AlBN2 in #156, +0.5% biaxial strain in the (0001) plane; r²SCAN; relative change in the (0001) interplanar spacing: -0.174 %
SrIrZnGa in #160; HSE06; calculated band-gap energy: 0.00 eV
NaHSeO4 in #82; SevenNet-l3i5 (machine-learned potential); lowest optical phonon frequency at Γ (imaginary shown as negative): -1226 cm⁻¹
InGaTe3 in #36; DD-r²SCANH; calculated direct band gap: 1.342 eV
AgCd2InSe2S2 in #42, on the lattice of NaCd2InSe2S2; r²SCAN; lowest optical phonon frequency at Γ (imaginary shown as negative): 41.50 cm⁻¹
KHSe in #160; LDA (remark: without LO-TO splitting); highest phonon wavenumber at q = 0 (without LO–TO splitting): 2252 cm⁻¹
MoNi4 in #87, +3% biaxial strain in the (001) plane; LDA (VWN); near-Fermi-level density of states (DOS, window half-width ≈ 0.2 eV): 0.972 states/eV per atom
ZrMo3S5Te3 in #156; rVV10; near-Fermi-level density of states (DOS, window half-width ≈ 0.4 eV): 0.295 states/eV per atom; DOS spin polarization near E_F: 11.08 %; Hill shear modulus: 18.49 GPa; polycrystalline Young's modulus (Hill): 49.02 GPa; elastic tensor component C11: 104.8 GPa; elastic tensor component C12: 62.73 GPa
BaRhSi3 in #107; GGA-PBEsol; average volume per atom: 18.8 Å³/atom
S in #20; MACE-MPA-0+D3(BJ) (machine-learned potential) (remark: doubtful: it relaxed to a cell whose proportions differ from the given one's by over 8%); average volume per atom: 26.3 Å³/atom; vs experiment: S (Fddd): volume 26.15 Å³/atom (293 K, diffraction)
In2GaF5 in #107; LDA (remark: without LO-TO splitting); highest phonon wavenumber at q = 0 (without LO–TO splitting): 578 cm⁻¹
LiBaAs in #194; GGA-PBEsol (remark: doubtful); electron effective mass m*: 0.37 mₑ